{"formula": "Zr₃TeSe₅", "sg": "P31m", "xc": "HSE06+D3(BJ)", "remark": "without LO-TO splitting", "top optical phonon [cm⁻¹]": 264}
{"formula": "ZnGaAlSeTe₃", "sg": "P1", "case": "in the ZnInAlSeTe₃ lattice", "xc": "HSE06", "remark": "without LO-TO splitting", "top optical phonon [cm⁻¹]": 327}
{"formula": "RuO4", "sg": "C2/c", "case": "at 3 GPa", "xc": "BEEF-vdW", "remark": "without LO-TO splitting", "top optical phonon [cm⁻¹]": 951}
{"formula": "Sc₂O", "sg": "P4/nmm", "xc": "HSE03", "remark": "without LO-TO splitting", "top optical phonon [cm⁻¹]": 417}
{"formula": "GaAu₂Cu₉", "sg": "P3̄m1", "xc": "MACE-MPA-0 (machine-learned potential)", "remark": "without LO-TO splitting", "top optical phonon [cm⁻¹]": 211}
{"formula": "GaSb", "xc": "vdW-DF3-opt2", "remark": "without LO-TO splitting", "top optical phonon [cm⁻¹]": 213, "measured": "highest zone-centre phonon = 225.6 cm⁻¹ (zinc blende, Raman scattering)"}
{"formula": "NiInCu₂", "sg": "I4̄m2", "xc": "PBEsol", "remark": "without LO-TO splitting", "top optical phonon [cm⁻¹]": 233}
{"formula": "CuBSSe", "sg": "I2₁2₁2₁", "xc": "PET-MAD-S 1.6 (machine-learned potential)", "remark": "without LO-TO splitting", "top optical phonon [cm⁻¹]": 619}